Crystal, Space group, Case, Functional, Remark, Result, measured
In2Ga3P2As3, #44, -4.5% [001] uniaxial strain, PBEsol, -, longest distance from Ga to its first shell of neighbours 2.455 Å; mean transverse strain 1.618 %, -
PdCuAl4, #123, -, PET-OMat-S (machine-learned potential), -, bulk modulus 99 GPa, -
CuBiTeCl2, #63, -, MS2, -, theoretical band gap 1.29 eV, -
Ba2Cd2BiAsF2, P4mm, -, PBE, -, lattice constant a 4.576 Å; lattice constant c 9.861 Å; density 6.606 g/cm³; mean distance to the nearest neighbour 2.787 Å; shortest distance from Bi to its first shell of neighbours 3.004 Å; longest distance from Bi to its first shell of neighbours 3.004 Å, -
SrSi2, #166, lattice parameters set to CaSi2 values, MACE-MPA-0 (machine-learned potential), -, lowest optical phonon at the zone centre (negative if imaginary) 163.3 cm⁻¹, -
h-BN, P63/mmc, +1.5% biaxial strain in the (0001) plane, GFN1-xTB (tight binding), -, volume 9.4 Å³ per atom, unstrained BN (P63/mmc): volume = 9.04 Å³/atom (diffraction)
NaSr2AsCl2, #187, -, PBEsol, doubtful: the cell is unstable against strain in DFT, elastic constant C11 51.16 GPa; elastic constant C12 23.60 GPa; elastic constant C13 9.11 GPa; elastic constant C33 62.42 GPa; elastic constant C44 -7.23 GPa, -
Cs3Sr, #221, -, optB88-vdW, -, bulk modulus 4 GPa, -
fluorite-type SnO2, #225, lattice parameters set to ZrO2 values, PBEsol, -, bulk modulus 221 GPa, "unstrained SnO2 (rutile, P42/mnm): bulk modulus = 203 GPa"
C, -, "sheet, +4.8% uniaxial strain in its plane, at right angles to a shortest lattice vector, other dimensions held", SCC-DFTB+LJ (tight binding), without LO-TO splitting, highest zone-center phonon frequency 1643 cm⁻¹, -
WPt2Si3, #26, -, LAK, -, density of states within about 0.4 eV of the Fermi level 0.188 states/eV per atom, -
Cd2STe, #156, +1% [11-20] uniaxial strain, MS2, -, volume 29.6 Å³ per atom, -
RbCs4Cl3Br2, #123, -, PBE, -, lattice constant a 4.235 Å; lattice constant c 21.26 Å; density 3.846 g/cm³; mean distance to the nearest neighbour 3.650 Å, -
WMoRuO9, #99, (110) in-plane biaxial strain of +2%, PBEsol, doubtful, mean distance to the nearest neighbour 1.856 Å; shortest distance from O to its first shell of neighbours 1.812 Å; longest distance from O to its first shell of neighbours 2.060 Å, -
matlockite-type SrFBr, P4/nmm, -, PBE, -, lattice constant a 4.247 Å; lattice constant c 7.560 Å; density 4.543 g/cm³; mean distance to the nearest neighbour 2.778 Å; shortest distance from F to its first shell of neighbours 2.537 Å; longest distance from F to its first shell of neighbours 2.537 Å, "a = 4.218, c = 7.337 Å (PbFCl type)"
Cd3InAlO6, #160, lattice parameters set to Zn3InAlO6 values, revPBE, -, hole mass (harmonic mean over directions) 1.242 m_e, -
Ag3Bi2PS6, #164, -, PBE, -, theoretical band gap 0.00 eV, -
Ag2InAlO4, P-1, C2/m order, HSEsol, -, theoretical band gap 2.07 eV, -
ScLi2, #139, -, PBEsol, -, density 1.639 g/cm³; mean distance to the nearest neighbour 2.863 Å; lattice constant a 3.408 Å; lattice constant c 10.27 Å; mean distance from the Li site to its 10 nearest neighbours 2.996 Å, -
Hf2TiMoSi4, Pmmm, at 6 GPa, PET-OMAD-S (machine-learned potential), -, volume 15.0 Å³ per atom, -
Ag2InSn, #187, -, PBE, -, lowest optical phonon at the zone centre (negative if imaginary) 32.11 cm⁻¹, -
Hf2TiSe4Te2, #156, lattice parameters set to Hf2ZrSe4Te2 values, r2SCAN+D3(BJ), -, density of states within about 0.2 eV of the Fermi level 0.263 states/eV per atom, -
Pt4TeS3Se4, P3m1, -, PBEsol, -, formation energy -0.39 eV per atom, -
Fe2Ni, #227, -, WC, -, theoretical band gap 0.00 eV, -
V2Se5, #139, at p = 2 GPa, PBEsol, -, density of states within about 0.2 eV of the Fermi level 0.722 states/eV per atom, -
Mn3C, Cmcm, at 6 GPa, PBEsol, doubtful, density of states within about 0.2 eV of the Fermi level 1.091 states/eV per atom, -
BaCaZr2O6, #225, -, PBEsol, -, density 5.304 g/cm³; mean distance to the nearest neighbour 2.246 Å; lattice constant a 8.296 Å; mean distance from the Zr site to its 6 nearest neighbours 2.074 Å, -
MnFePd6, #123, -, PBE, -, volume 14.9 Å³ per atom, -
ScSi2VO8, #119, -, RPBE, -, hole mass (harmonic mean over directions) 2.393 m_e, -
Zn2SSe, #115, -, PET-OMAD-S (machine-learned potential), -, elastic constant C44 41.90 GPa; Poisson's ratio (Hill average) 0.307; longitudinal speed of sound in a polycrystal 4.771 km/s; transverse speed of sound in a polycrystal 2.519 km/s; elastic Debye temperature 305.1 K, -
PdNiSi2, #31, +1% [001] uniaxial strain, MACE-MPA-0 (machine-learned potential), -, "energy relative to the unstrained cell 0.600 meV/atom; uniaxial stress, positive in tension 1.435 GPa", -
ScTaO4, #65, (001) in-plane biaxial strain of +1.6%, r2SCAN, -, theoretical band gap 2.70 eV, -